First-principles data

PET-OMat-S+D3(BJ) (machine-learned potential) predicts that MgCuInTe₃ in Cm, monoclinic (remark: without LO-TO splitting) has an ω_max(Γ) of 267 cm^-1. r2SCAN meta-GGA predicts that SrMg₄O₅ in C2/m, monoclinic ((001) biaxial strain, ε = +1.5%) has a harmonic mean of the directional hole effective masses of 0.961 m_e, a ΔE vs. the undeformed cell of 3.401 meV atom⁻¹ and an average in-plane stress (tensile positive) of 3.250 GPa. MACE-MPA-0 (machine-learned potential) gives In₇PAs₆ in R3m, rhombohedral (remark: without LO-TO splitting) an ω_max(Γ) of 301 cm^-1. rev-vdW-DF2 predicts that HfZrV2Se8 in P2/m (at 1 GPa) has a volume per atom of 21.7 Å3/atom. vdW-DF2 predicts that LuNb₂Al₄ in I4/mmm, tetragonal ((001) biaxial strain, ε = +2%) has a density of states within about 0.2 eV of the Fermi energy of 0.540 states/eV per atom, a ΔE vs. the undeformed cell of 10.57 meV atom⁻¹ and an average in-plane stress (tensile positive) of 4.194 GPa. GGA-PBEsol predicts that NiCo₄ in I4/mmm, tetragonal (constrained to the NiCu₄ lattice) has a magnetization M of 1.46 μ_B/atom. r2SCAN meta-GGA gives YNi₃Al₂ in Cmmm, orthorhombic a density of states within about 0.2 eV of the Fermi energy of 0.710 states/eV per atom. M05-2X predicts that Sr2ZrTiN4 in P4mm has a theoretical E_gap of 4.98 eV. GGA-PBEsol predicts that U₂Rh₂Ga in P4/mbm, tetragonal has a magnetization M of 0.46 μ_B/atom. GGA-PBEsol gives Pb₂Mg₅S₄Se₃ in R3m, rhombohedral a m_e* of 0.94 m_e. r2SCAN meta-GGA gives In₆AsSb₅ in Pmmm, orthorhombic a lattice parameter a of 3.922 Å, a unit-cell parameter b of 7.964 Å, a unit-cell edge length c of 10.19 Å, a density ρ of 7.159 g cm⁻³ and an average nearest-neighbor distance ⟨d_NN⟩ of 3.108 Å. LC-ωPBE predicts that C₉H₇N₃OS in P1̄, triclinic has a theoretical E_gap of 8.90 eV. r2SCAN meta-GGA predicts that Y₅Mn₃Sb₈ in R3̄m, rhombohedral has a magnetization M of 0.78 μ_B/atom. PET-OMat-S (machine-learned potential) gives tetragonal CaTiO3 in I4/mcm (-2.25% uniaxial strain along [001]) a volume per atom of 11.4 Å3/atom. When unstrained CaTiO3 (I4/mcm) is measured, the volume is 11.76 Å³/atom (298 K, diffraction). HSE06 hybrid DFT predicts that MnNi₅ in P6̄2m, hexagonal ((0001) biaxial strain, ε = -2.25%) (remark: doubtful) has a volume per atom of 11.3 Å3/atom. HSE06+D3 predicts that C₆N₆O₃ in P2₁, monoclinic (at 2 GPa) has a volume per atom of 11.7 Å3/atom. rVV10 predicts that ScOI in C2/m, monoclinic ((100) biaxial strain, ε = -2%) has a theoretical E_gap of 1.80 eV. HSE06 hybrid DFT predicts that Ba₂CoZnO₂S₂ in P3m1, trigonal ((0001) biaxial strain, ε = +1.2%) has a theoretical E_gap of 2.79 eV. PET-OMAD-S (machine-learned potential) gives Cs₂SO₃ in P3̄m1, trigonal a bulk elastic modulus of 19 GPa. revTPSS gives ordered AlZrTe₀.₅Se₀.₅ in P4mm, tetragonal ((110) biaxial strain, ε = +2%) a volume per atom of 21.8 Å3/atom. LDA+U gives MnSe in P3̄m1, trigonal ((0001) biaxial strain, ε = +2%) a maximum local spin moment of 4.350 μ_B. GGA-PBEsol predicts that ordered InAs₀.₅P₀.₅ in Cm, monoclinic has an energy relative to the ordered Cm structure of 1.179 meV atom⁻¹. vdW-DF2 predicts that Pt2Mg3 in P-3m1 (remark: without LO-TO splitting) has an ω_max(Γ) of 261 cm^-1. r2SCAN meta-GGA predicts that MgSc₂ZrO₆ in R3, rhombohedral has a volume per atom of 11.7 Å3/atom.